DFT results

DFT-r2SCAN gives PdO (space group P63mc) a mean density of states in a window of roughly ±0.2 eV centred on EF of 0.571 states/eV per atom and a ⟨vF⟩ of 3.068 10⁵ m/s.
DFT-PBEsol predicts that SrTiNi2Zn (space group Amm2) (biaxially strained by +1% in the (001) plane) has a mean density of states in a window of roughly ±0.2 eV centred on EF of 0.858 states/eV per atom, an energy difference ΔE with respect to the unstrained lattice of 0.617 meV/atom and an average in-plane stress (tensile positive) of 0.682 GPa.
DFT-r2SCAN predicts that ordered CdSe0.5Te0.5 (space group P4/mmm) has a mean density of states in a window of roughly ±0.2 eV centred on EF of 0.284 states/eV per atom and a ⟨vF⟩ of 4.075 10⁵ m/s.
PBE+SOC gives Ag2PdSn (space group Pm) (biaxially strained by -2% in the (001) plane) a mean density of states in a window of roughly ±0.2 eV centred on EF of 0.370 states/eV per atom.
DFT-PBEsol predicts that MnP-type NiSi (space group Pnma) (+1% biaxial strain in the (001) plane) has a mean density of states in a window of roughly ±0.2 eV centred on EF of 0.248 states/eV per atom, an energy difference ΔE with respect to the unstrained lattice of 2.631 meV/atom and an average in-plane stress (tensile positive) of 3.418 GPa.
DFT (LDA) gives OsIrS4 (space group P2/m) (at 1.5 GPa) a mean density of states in a window of roughly ±0.2 eV centred on EF of 0.885 states/eV per atom.
DFT-PBEsol gives CoCu3 (space group Pm-3m) a mean density of states in a window of roughly ±0.2 eV centred on EF of 1.028 states/eV per atom, a ⟨vF⟩ of 2.234 10⁵ m/s, a spin polarisation in the vicinity of the Fermi level of -71.75 % and a maximum spin magnetic moment on a single atom of 1.366 Bohr magnetons.
DFT-PBEsol predicts that hcp Hf (space group P63/mmc) has a mean density of states in a window of roughly ±0.2 eV centred on EF of 0.821 states/eV per atom, a Voigt–Reuss–Hill shear modulus of 55.61 GPa, a polycrystalline Young's modulus (Hill) of 143.7 GPa, a C11 of 189.4 GPa, a C12 of 76.49 GPa and a C13 of 74.25 GPa. Experimentally, it has a shear modulus of 55.8 GPa (polycrystal, 293 K), a Young's modulus of 141 GPa (97.0 wt% Hf, 2.8 wt% Zr), a C11 of 181 GPa (hexagonal, single crystal, 298 K), a C12 of 77.2 GPa (hcp, single crystal, 298 K, contains 4.1 mass% Zr) and a C13 of 66.1 GPa (α, hcp, single crystal, 298 K, adiabatic).
PBE+rVV10L predicts that 2H-BaCoO3 (space group P63/mmc) ((0001) biaxial strain, ε∥ = +2%, ε⊥ = 0) has a mean density of states in a window of roughly ±0.2 eV centred on EF of 0.480 states/eV per atom, a spin polarisation in the vicinity of the Fermi level of -96.97 % and a maximum spin magnetic moment on a single atom of 0.778 Bohr magnetons. Experiment gives unstrained BaCoO3 (hexagonal, chains of face-sharing CoO6 octahedra, P63/mmc) an ordered moment of 0.53 μB (for Co, neutron powder diffraction).
DFT-PBEsol gives Pd6GeSi2 (space group P-6) (biaxially strained by +3% in the (0001) plane) (remark: doubtful: the k-mesh, or the interpolation on it, may be too coarse) a mean density of states in a window of roughly ±0.2 eV centred on EF of 0.218 states/eV per atom.
DFT-PBEsol predicts that CoNi6Al (space group P4/mmm) has a mean density of states in a window of roughly ±0.2 eV centred on EF of 1.097 states/eV per atom, a spin polarisation in the vicinity of the Fermi level of -62.17 % and a maximum spin magnetic moment on a single atom of 1.898 Bohr magnetons.
DFT-r2SCAN predicts that GeSi2C2Sn (space group Imm2) ((010) biaxial strain, ε∥ = +1.5%, ε⊥ = 0) has a mean density of states in a window of roughly ±0.2 eV centred on EF of 0.253 states/eV per atom, an energy difference ΔE with respect to the unstrained lattice of 6.698 meV/atom and an average in-plane stress (tensile positive) of 4.707 GPa.
vdW-DF gives NbWTe4 (space group P-6m2) a mean density of states in a window of roughly ±0.2 eV centred on EF of 0.557 states/eV per atom, a Voigt–Reuss–Hill shear modulus of 19.64 GPa, a polycrystalline Young's modulus (Hill) of 49.11 GPa, a C11 of 100.3 GPa, a C12 of 30.68 GPa and a C13 of 12.53 GPa.
DFT-r2SCAN gives ScB3N4 (space group Imm2) a mean density of states in a window of roughly ±0.2 eV centred on EF of 0.074 states/eV per atom.
DFT-PBEsol gives L10 CoNi (space group P4/mmm) (P = 15 GPa) a mean density of states in a window of roughly ±0.2 eV centred on EF of 1.014 states/eV per atom, a ⟨vF⟩ of 3.623 10⁵ m/s, a spin polarisation in the vicinity of the Fermi level of -72.28 % and a maximum spin magnetic moment on a single atom of 1.682 Bohr magnetons. In the lab, CoNi (Fm-3m) at ambient pressure shows an ordered moment of 1.8 μB (for Co, neutron diffraction).
DFT (LDA) predicts that Pb2GeSn (space group P3m1) (at 3 GPa) has a mean density of states in a window of roughly ±0.2 eV centred on EF of 0.360 states/eV per atom.
MS2 gives a freestanding sheet of MoReS4 (biaxially strained in plane by +3%) a mean density of states in a window of roughly ±0.2 eV centred on EF of 0.707 states/eV per atom.
GFN1-xTB (tight binding) predicts that beta-tin Si (space group I41/amd) (+1% biaxial strain in the (001) plane) has a mean density of states in a window of roughly ±0.2 eV centred on EF of 0.535 states/eV per atom, a ⟨vF⟩ of 8.028 10⁵ m/s, an energy difference ΔE with respect to the unstrained lattice of 1.370 meV/atom and an average in-plane stress (tensile positive) of 0.978 GPa.
MS2 predicts that NiAs-type TiS (+1% [0001] uniaxial strain) has a mean density of states in a window of roughly ±0.2 eV centred on EF of 0.521 states/eV per atom and a ⟨vF⟩ of 2.737 10⁵ m/s.
r²SCAN+D4 predicts that alpha-LaC2 (P = 2 GPa) has a mean density of states in a window of roughly ±0.2 eV centred on EF of 0.317 states/eV per atom and a ⟨vF⟩ of 7.704 10⁵ m/s.
LAK gives FeTaS2Se2 (space group P-6m2) a mean density of states in a window of roughly ±0.2 eV centred on EF of 0.653 states/eV per atom, a spin polarisation in the vicinity of the Fermi level of -7.83 % and a maximum spin magnetic moment on a single atom of 2.813 Bohr magnetons.
DFT-PBEsol gives Heusler LiAg2Sn a mean density of states in a window of roughly ±0.2 eV centred on EF of 0.228 states/eV per atom, a ⟨vF⟩ of 12.16 10⁵ m/s, a Voigt–Reuss–Hill shear modulus of 21.17 GPa, a polycrystalline Young's modulus (Hill) of 58.04 GPa, a C11 of 82.34 GPa and a C12 of 71.28 GPa.
rev-vdW-DF2 predicts that HfMoSe2Te2 (space group P2/m) has a mean density of states in a window of roughly ±0.2 eV centred on EF of 0.666 states/eV per atom.
RPBE gives ordered Hf0.25Zr0.75C (space group Pm-3m) (biaxially strained by -1.2% in the (110) plane) a mean density of states in a window of roughly ±0.2 eV centred on EF of 0.140 states/eV per atom.
DFT-PBE predicts that InBSb2 (space group P3m1) has a mean density of states in a window of roughly ±0.2 eV centred on EF of 0.258 states/eV per atom and a ⟨vF⟩ of 4.527 10⁵ m/s.
r²SCAN+SOC gives CdHgSTe (space group P4/mmm) (lattice parameters set to PbHgSTe values) (remark: doubtful) a mean density of states in a window of roughly ±0.2 eV centred on EF of 0.208 states/eV per atom and a ⟨vF⟩ of 8.498 10⁵ m/s.
DFT-PBE predicts that BaHfS2 (space group R3m) has a mean density of states in a window of roughly ±0.2 eV centred on EF of 0.605 states/eV per atom and a ⟨vF⟩ of 1.908 10⁵ m/s.
DFT-PBEsol gives HfNbCN (space group R3m) (lattice parameters set to TiNbCN values) a mean density of states in a window of roughly ±0.2 eV centred on EF of 0.295 states/eV per atom and a ⟨vF⟩ of 7.294 10⁵ m/s.
DFT-PBE predicts that AgCuAl2 (space group P-6m2) has a mean density of states in a window of roughly ±0.2 eV centred on EF of 0.251 states/eV per atom, a ⟨vF⟩ of 9.016 10⁵ m/s, a direction-averaged ωp of 6.649 eV, an ωp (basal plane) of 6.677 eV, a Drude plasma energy ħω_p along the c axis of 6.593 eV and a directionally averaged resistivity–mean free path product of 12.04 10⁻¹⁶ Ω m².
SCAN gives Ru2PtNiSi4 (space group Pm) a mean density of states in a window of roughly ±0.2 eV centred on EF of 0.226 states/eV per atom.
DFT-PBE gives TiTa (space group Cmmm) (+1.5% [100] uniaxial strain) a mean density of states in a window of roughly ±0.2 eV centred on EF of 1.736 states/eV per atom and a ⟨vF⟩ of 3.606 10⁵ m/s.
DFT-PBE predicts that RuNi2Si6 (space group P-3m1) (biaxially strained by +2.4% in the (0001) plane) has a mean density of states in a window of roughly ±0.2 eV centred on EF of 0.281 states/eV per atom.